DFT results

rutile molybdenum dioxide (P4₂/mnm), starting from the P21/c structure
functional: PBE
ρ: 6.087 g/cm3
average nearest-neighbor distance: 2.013 angstrom
lattice parameter along the a axis: 4.671 angstrom
unit-cell parameter c: 3.200 angstrom
shortest interatomic distance involving Mo: 2.013 angstrom
experiment: a = 4.847, c = 2.814 Å (diffraction); MoO2 (P21/c): density = 6.47 g/cm³ (298 K)

BiSb₅Te₆ (P3m1)
functional: PET-OMAD-S+D3(BJ) (machine-learned potential)
elastic stiffness constant C44: 43.70 GPa

ScGe₂SbSe₅ (P3m1)
functional: SevenNet-l3i5 (machine-learned potential)
remark: doubtful: it includes the strain energy of another functional's geometry
formation energy per atom: -0.61 eV per atom

TaTi₃Si₂Ge₂ (Pmmm), +1.5% axial strain in the [010] direction
functional: MACE-MPA-0 (machine-learned potential)
energy relative to the unstrained structure: 1.476 meV per atom
stress along the uniaxial loading direction (positive for tension): 2.060 GPa

TiMoS₃ (P2₁/m)
functional: LDA
electronic density of states near the Fermi level (within about 0.2 eV): 0.345 states/eV per atom

Al4PAs3 (Pmm2), +1% biaxial strain in the (001) plane
functional: GW (G₀W₀@PBE)
calculated band gap E_g: 1.93 eV

rock-salt silicon carbide (Fm3̄m)
functional: rev-vdW-DF2
formation energy per atom: 0.45 eV per atom
experiment: SiC (β, cubic, F-43m): formation enthalpy = -65.3 kJ/mol, or -0.338 eV/atom (298 K)

SiSSe (P1), fixed GeSSe cell
functional: optB88-vdW
calculated minimum direct energy gap: 2.780 eV

SnHgSeTe (Pmm2)
functional: r2SCAN
electronic density of states near the Fermi level (within about 0.2 eV): 0.185 states/eV per atom
⟨v_F⟩: 7.179 10⁵ m/s

ReFeAs (P6̄2m)
functional: r2SCAN
remark: doubtful: it includes the strain energy of another functional's geometry
formation energy per atom: 0.29 eV per atom

ordered CuCl₀.₅Br₀.₅ (P3m1)
functional: SevenNet-l3i5 (machine-learned potential)
elastic stiffness constant C44: 8.97 GPa

MgCo₆Si₄Ge₂ (P3m1), under biaxial strain of +1% in the (0001) plane
functional: BLYP
electronic density of states near the Fermi level (within about 0.4 eV): 0.485 states/eV per atom

In₂PBr, two-dimensional crystal
functional: HSE06@PBE
calculated minimum direct energy gap: 1.459 eV

Ge₂Si (Imm2)
functional: PBEsol
V/N: 22.5 Å^3/atom

Ag₇In₃ (P3m1), biaxially strained by -2.25% in the (0001) plane, cell otherwise fixed
functional: LDA
electronic density of states near the Fermi level (within about 0.2 eV): 0.304 states/eV per atom
average in-plane stress (tensile positive): -6.655 GPa

beta-MnO2 (P42/mnm), +2.25% uniaxial strain along [110]
functional: PBEsol
electronic density of states near the Fermi level (within about 0.2 eV): 0.255 states/eV per atom
largest atomic spin magnetic moment: 2.174 μB
energy relative to the unstrained structure: 6.306 meV per atom
stress along the uniaxial loading direction (positive for tension): 9.759 GPa
experiment: unstrained MnO2 (rutile, P42/mnm): ordered moment = 2.34 μB (for Mn, neutron scattering)

CaNiV2O7 (Pmmn)
functional: PBE+U
V/N: 13.1 Å^3/atom

tantalum pentoxide (Cm)
functional: PBEsol
calculated minimum direct energy gap: 3.259 eV
experiment: Ta2O5 (Amm2): band gap = 4.0 eV (powder, diffuse reflectance)

K₃ZnH₅ (I4/mcm), under biaxial strain of -0.75% in the (001) plane
functional: HSE06@PBE
calculated band gap E_g: 4.80 eV

HfTiNi2Sn2 (Pmn21), +3% biaxial strain in the (100) plane
functional: PBE
distance from Hf to its farthest first-shell neighbor: 2.724 angstrom
out-of-plane strain normal to (100): -2.115 %

cubic BaZrO3 (Pm-3m)
functional: LDA
average ε_∞: 4.923
experiment: electronic permittivity = 4

Zr₂CrN (P6₃/mmc)
functional: MACE-MPA-0 (machine-learned potential)
bulk modulus B: 73 GPa

CoAuNi2Si4 (Pm), -3% biaxial strain in the (001) plane, other dimensions held
functional: PBEsol
remark: doubtful
energy relative to the unstrained structure: 32.88 meV per atom

ZrGeSiO₆ (P2)
functional: SevenNet-0 (machine-learned potential)
V/N: 18.8 Å^3/atom

AgAu₃Cu₂Sn₂ (Pm), under biaxial strain of +1.5% in the (001) plane
functional: PBE
calculated band gap E_g: 0.00 eV

LuIn₃ (Pm3̄m), fixed LaIn₃ cell
functional: PBE
remark: doubtful
electronic density of states near the Fermi level (within about 0.2 eV): 0.416 states/eV per atom
⟨v_F⟩: 7.977 10⁵ m/s

GaAl₂As₃ (Cc)
functional: PBEsol
harmonic average of the effective mass of holes over crystal directions: 0.184 m_0
modulus of rigidity (Hill average): 40.53 GPa
isotropic Young's modulus in the Voigt–Reuss–Hill (VRH) scheme: 102.3 GPa

CdSnS3 (R-3)
functional: HSE03
calculated minimum direct energy gap: 1.495 eV

GaAl₂N₃ (Cm), -2.4% axial strain in the [100] direction
functional: GLLB-SC
effective mass of electrons: 0.28 m_0

Al₄Ga₃P₅As₂ (R3m)
functional: PBEsol
V/N: 21.0 Å^3/atom

ordered Mg₀.₅Zn₀.₅O (P4/mmm), -1% axial strain in the [100] direction
functional: HSE06
calculated band gap E_g: 3.70 eV
experiment: Mg0.5Zn0.5O (alloy, P63mc): band gap = 4.5 eV (film)

gallium telluride, two-dimensional crystal, +2% in-plane uniaxial strain perpendicular to the shortest lattice vector
functional: PBEsol+D3(BJ)
remark: without LO-TO splitting
top zone-centre optical mode: 300 cm^-1